DFT results

When LuWO4 in P2/c is calculated with HSE06, the calculated VBM–CBM gap is 0.0 eV.
When Cd3SeTe2 in Immm is calculated with HSE06, the calculated VBM–CBM gap is 0.0 eV.
When RaBa2Se3 in P-3m1 is calculated with DD-r²SCANH, the calculated VBM–CBM gap is 3.6 eV.
We ran r2SCAN on PbHfO3 in P21/m and found that its calculated VBM–CBM gap is 2.8 eV. In the lab, PbHfO3 (perovskite, Pbam) shows a band gap of 3.4 eV (optical measurement).
When KNa2Au3SbP in R3m is calculated with r2SCAN, the calculated VBM–CBM gap is 0.4 eV.
We ran HSE12s on Li2BeSnS4 in I-4 and found that its calculated VBM–CBM gap is 3.8 eV.
When K2N3I in P4/mbm is calculated with revM06, the calculated VBM–CBM gap is 6.5 eV.
We ran r²SCANh on orthorhombic iron diselenide ((010)-plane biaxial strain: +1%) and found that its calculated VBM–CBM gap is 1.5 eV. In the lab, unstrained FeSe2 (Pnnm) shows a band gap of 0.9 eV.
When WPd2In in P4/mmm is calculated with PBEsol, the calculated VBM–CBM gap is 0.0 eV.
When RbPtO6Cl in P312 is calculated with HSE06, the calculated VBM–CBM gap is 3.3 eV.
When Tl3NbO4 in Imm2 (under 4 GPa pressure) is calculated with RS-DDH, the calculated VBM–CBM gap is 3.1 eV.
We ran N12 on Sc2InGaN4 in P2/m and found that its calculated VBM–CBM gap is 1.5 eV.
We ran DSH on MgZn2S3 in Cmc2_1 and found that its calculated VBM–CBM gap is 4.6 eV.
We ran TASK on NbOClBr2 in C2 and found that its calculated VBM–CBM gap is 2.7 eV.
We ran mBJ on 4H-SiC in P63mc (at 5 GPa) and found that its calculated VBM–CBM gap is 3.2 eV. As measured, SiC (4H, P63mc) at ambient pressure has a band gap of 3.23 eV (approximate).
We ran MN15 on KInO2 in P6_3/mmc and found that its calculated VBM–CBM gap is 5.3 eV.
We ran DD-r²SCANH on HfTiZr2S6Se2 in Cm and found that its calculated VBM–CBM gap is 1.2 eV.
We ran DD-r²SCANH on ScGaAl2N4 in P-42m (-4.5% strain along the [001] axis, no transverse cell relaxation) and found that its calculated VBM–CBM gap is 4.9 eV.
When Pb2MgSSe2 in Imm2 is calculated with HSE06, the calculated VBM–CBM gap is 1.0 eV.
When LiLu2TaO6 in P21/c is calculated with HSE06, the calculated VBM–CBM gap is 5.8 eV.
When TiSeHI in Cm is calculated with DD-RSH-CAM, the calculated VBM–CBM gap is 1.7 eV.
When Y2NiZnSi2 in Pmm2 (at 7.5 GPa) is calculated with HSE06, the calculated VBM–CBM gap is 0.0 eV.
When Hf2TiMoN4 in P2/m is calculated with optB86b-vdW, the calculated VBM–CBM gap is 0.0 eV.
When lead dibromide in Fm-3m is calculated with revPBE0, the calculated VBM–CBM gap is 4.4 eV. As measured, PbBr2 (Pnma) has an optical gap of 3.93 eV (8 K, two-photon excitation spectroscopy).
We ran HSE06 on bismuth niobate in C2/c ((001)-plane biaxial strain: -1%) and found that its calculated VBM–CBM gap is 3.7 eV. Experiment gives unstrained BiNbO4 (phase not stated) a band gap of 2.6 eV.
We ran HSE06 on BaLaSi2 in Cmcm and found that its calculated VBM–CBM gap is 0.0 eV.
When Be2Zn3CdSe2Te4 in C2 is calculated with LDA, the calculated VBM–CBM gap is 1.1 eV.
We ran WC on Ti3W3Ge2Si in P-62m and found that its calculated VBM–CBM gap is 0.0 eV.
We ran HSE06 on IGZO in R3m (strained +1.5% in shear between [0001] and [11-20]) and found that its calculated VBM–CBM gap is 3.0 eV. Experimentally, unstrained InGaZnO4 (R-3m) has a band gap of 3.5 eV (single crystal).
When 4H-zinc(II) sulfide in P6_3mc (+2% strain along the [11-20] axis, no transverse cell relaxation) is calculated with r2SCAN, the calculated VBM–CBM gap is 2.6 eV. Experiment gives unstrained ZnS (4H, P63mc) a band gap of 3.85 eV.
When RbAu3Si in R3m ((11-20)-plane biaxial strain: +1%) is calculated with HSE06, the calculated VBM–CBM gap is 0.3 eV.
When Li2Cd2BrCl5 in P1 is calculated with HSE06, the calculated VBM–CBM gap is 4.2 eV.